{"formula": "4H-S₂Sn", "sg": "P6₃mc, #186", "xc": "PBE+D3(BJ)", "unit-cell parameter a [Å]": 3.666, "c lattice constant [Å]": 11.63, "theoretical density [g cm⁻³]": 4.484, "mean nearest-neighbour distance [Å]": 2.582, "measured": "a = 3.65, c = 11.8 Å (berndtite-4H); S2Sn (berndtite, P-3m1): density 4.5 g/cm³ (synthetic)"}
{"formula": "FeGe₄Mn", "sg": "I422, #97", "xc": "DFT (PBEsol)", "unit-cell parameter a [Å]": 5.839, "c lattice constant [Å]": 4.894, "theoretical density [g cm⁻³]": 7.987, "mean nearest-neighbour distance [Å]": 2.496}
{"formula": "cubic perovskite CoNdO₃", "xc": "DFT (PBE)", "unit-cell parameter a [Å]": 3.789, "theoretical density [g cm⁻³]": 7.667, "mean nearest-neighbour distance [Å]": 2.052, "measured": "a = 3.777 Å (perovskite); CoNdO3 (perovskite, Pnma): density 7.738 g/cm³ (from unit-cell volume)"}
{"formula": "S₄TiV", "sg": "P3̄m1, #164", "case": "(0001) biaxial strain, ε = -0.8%", "xc": "PBE+D3(BJ)", "unit-cell parameter a [Å]": 3.233, "c lattice constant [Å]": 11.12, "theoretical density [g cm⁻³]": 3.746, "mean nearest-neighbour distance [Å]": 2.368, "shortest bond length from Ti to its first coordination sphere [Å]": 2.383, "maximum first-shell bond length around titanium [Å]": 2.383}
{"formula": "Mo6SbS8", "sg": "R-3", "xc": "DFT (PBEsol)", "unit-cell parameter a [Å]": 9.079, "c lattice constant [Å]": 11.16, "theoretical density [g cm⁻³]": 5.963, "mean nearest-neighbour distance [Å]": 2.409}
{"formula": "6H-SiC", "sg": "P63mc", "case": "-1.2% biaxial strain in the (11-20) plane", "xc": "DFT (PBEsol)", "unit-cell parameter a [Å]": 3.056, "c lattice constant [Å]": 14.93, "theoretical density [g cm⁻³]": 3.280, "mean nearest-neighbour distance [Å]": 1.870, "shortest bond length from Si to its first coordination sphere [Å]": 1.869, "maximum first-shell bond length around silicon [Å]": 1.880, "measured": "unstrained SiC (6H, P63mc): density 3.21 g/cm³; unstrained SiC (α, hexagonal, P63mc): a = 3.08, c = 15.11 Å (300 K)"}
{"formula": "In₄SSeTe₂", "sg": "Cm, #8", "xc": "PBE+D3(BJ)", "unit-cell parameter a [Å]": 17.13, "length of lattice vector b [Å]": 4.158, "c lattice constant [Å]": 7.113, "theoretical density [g cm⁻³]": 5.434, "mean nearest-neighbour distance [Å]": 2.670, "∠(a, c) of the conventional cell [deg]": 95.26}
{"formula": "BaPb₂S₆Sr", "sg": "I4̄2m, #121", "case": "under an applied pressure of 1 GPa", "xc": "DFT (PBEsol)", "unit-cell parameter a [Å]": 6.866, "c lattice constant [Å]": 11.53, "theoretical density [g cm⁻³]": 5.081, "mean nearest-neighbour distance [Å]": 2.588, "shortest bond length from Ba to its first coordination sphere [Å]": 3.150, "maximum first-shell bond length around barium [Å]": 3.433}
{"formula": "Li₂ScTa", "sg": "Pmm2, #25", "case": "uniaxially strained by +0.75% along [100]", "xc": "DFT-LDA", "unit-cell parameter a [Å]": 2.738, "length of lattice vector b [Å]": 5.230, "c lattice constant [Å]": 4.985, "theoretical density [g cm⁻³]": 5.579, "mean nearest-neighbour distance [Å]": 2.712, "shortest bond length from Ta to its first coordination sphere [Å]": 2.738}
{"formula": "Mo₇N₈Nb", "sg": "P3m1, #156", "xc": "DFT (PBE)", "unit-cell parameter a [Å]": 5.763, "c lattice constant [Å]": 5.686, "theoretical density [g cm⁻³]": 8.902, "mean nearest-neighbour distance [Å]": 2.164, "shortest bond length from Mo to its first coordination sphere [Å]": 2.155, "maximum first-shell bond length around molybdenum [Å]": 2.220}
{"formula": "Ge₄SiSn", "sg": "P3m1, #156", "xc": "DFT (r2SCAN)", "unit-cell parameter a [Å]": 4.087, "c lattice constant [Å]": 10.05, "theoretical density [g cm⁻³]": 4.994, "mean nearest-neighbour distance [Å]": 2.462}
{"formula": "Co5Cu", "sg": "P-3m1", "case": "+0.8% biaxial strain in the (0001) plane", "xc": "DFT (PBE)", "unit-cell parameter a [Å]": 2.513, "c lattice constant [Å]": 12.27, "theoretical density [g cm⁻³]": 8.864, "mean nearest-neighbour distance [Å]": 2.471, "shortest bond length from Cu to its first coordination sphere [Å]": 2.513, "maximum first-shell bond length around copper [Å]": 2.574}
{"formula": "MoO₁₂Re₂W", "sg": "P4mm, #99", "xc": "DFT (PBEsol)", "unit-cell parameter a [Å]": 5.347, "c lattice constant [Å]": 7.569, "theoretical density [g cm⁻³]": 6.477}
{"formula": "HfZr2TiO8", "sg": "P2/m", "case": "-1% biaxial strain in the (001) plane", "xc": "DFT (r2SCAN)", "unit-cell parameter a [Å]": 4.736, "length of lattice vector b [Å]": 3.153, "c lattice constant [Å]": 9.698, "theoretical density [g cm⁻³]": 6.154, "mean nearest-neighbour distance [Å]": 2.031, "shortest bond length from Hf to its first coordination sphere [Å]": 2.072}
{"formula": "GeSb₂Te₄", "case": "2D form", "xc": "DFT (PBEsol)", "unit-cell parameter a [Å]": 4.183, "mean nearest-neighbour distance [Å]": 2.945, "vertical height h between the lowest and highest atoms [Å]": 10.92}
{"formula": "Lu6AuCd", "sg": "Pm-3", "case": "at 6 GPa", "xc": "DFT (PBE)", "unit-cell parameter a [Å]": 5.736, "theoretical density [g cm⁻³]": 11.96, "mean nearest-neighbour distance [Å]": 2.937, "shortest bond length from Lu to its first coordination sphere [Å]": 2.847, "maximum first-shell bond length around lutetium [Å]": 3.512, "relative volume change [%]": -8.760}
{"formula": "MoTe₄Ti", "sg": "P6̄m2, #187", "case": "uniaxially strained by +1% along [11̄00]", "xc": "rev-vdW-DF2", "unit-cell parameter a [Å]": 3.647, "c lattice constant [Å]": 13.74, "theoretical density [g cm⁻³]": 6.910, "mean nearest-neighbour distance [Å]": 2.757, "shortest bond length from Ti to its first coordination sphere [Å]": 2.767, "maximum first-shell bond length around titanium [Å]": 2.768}
{"formula": "Ni3Cu3Sn2", "sg": "R3m", "case": "at 10 GPa", "xc": "DFT (PBEsol)", "unit-cell parameter a [Å]": 4.118, "c lattice constant [Å]": 20.23, "theoretical density [g cm⁻³]": 10.13, "mean nearest-neighbour distance [Å]": 2.512, "shortest bond length from Ni to its first coordination sphere [Å]": 2.505, "maximum first-shell bond length around nickel [Å]": 2.548}
{"formula": "MoNbS₈W₂", "sg": "P3m1, #156", "case": "under an applied pressure of 2 GPa", "xc": "PBE+D3(BJ)", "unit-cell parameter a [Å]": 3.169, "c lattice constant [Å]": 23.53, "theoretical density [g cm⁻³]": 6.596, "mean nearest-neighbour distance [Å]": 2.412, "shortest bond length from W to its first coordination sphere [Å]": 2.406, "maximum first-shell bond length around tungsten [Å]": 2.407}
{"formula": "monoclinic AlNbO4", "sg": "C2/m", "case": "+4.5% biaxial strain in the (100) plane", "xc": "DFT (PBE)", "unit-cell parameter a [Å]": 11.91, "length of lattice vector b [Å]": 3.966, "c lattice constant [Å]": 6.836, "theoretical density [g cm⁻³]": 3.992, "mean nearest-neighbour distance [Å]": 1.879, "shortest bond length from Al to its first coordination sphere [Å]": 1.854, "measured": "AlNbO4 (C2/m): a = 12.156, b = 3.735, c = 6.489 Å (X-ray powder diffraction, on the paper's own axes)"}
{"formula": "HfN₄TiZr₂", "sg": "Pmm2, #25", "xc": "DFT (PBE)", "unit-cell parameter a [Å]": 3.186, "length of lattice vector b [Å]": 4.514, "c lattice constant [Å]": 6.375, "theoretical density [g cm⁻³]": 8.419, "mean nearest-neighbour distance [Å]": 2.222, "shortest bond length from Ti to its first coordination sphere [Å]": 2.189}
{"formula": "S₆SnW₂", "sg": "P3m1, #156", "xc": "PBE+D3(BJ)", "unit-cell parameter a [Å]": 3.293, "c lattice constant [Å]": 18.00, "theoretical density [g cm⁻³]": 6.667, "mean nearest-neighbour distance [Å]": 2.466}
{"formula": "O₆SnSr₂Ti", "sg": "P4/mmm, #123", "xc": "DFT (PBEsol)", "unit-cell parameter a [Å]": 5.622, "c lattice constant [Å]": 3.994, "theoretical density [g cm⁻³]": 5.759, "mean nearest-neighbour distance [Å]": 2.130, "shortest bond length from O to its first coordination sphere [Å]": 1.937, "maximum first-shell bond length around oxygen [Å]": 2.039}
{"formula": "Al₂CoNi", "sg": "Cmcm, #63", "case": "(001) biaxial strain, ε = -1%", "xc": "DFT (PBE)", "unit-cell parameter a [Å]": 5.635, "length of lattice vector b [Å]": 8.096, "c lattice constant [Å]": 4.112, "theoretical density [g cm⁻³]": 6.075, "mean nearest-neighbour distance [Å]": 2.444, "shortest bond length from Al to its first coordination sphere [Å]": 2.442}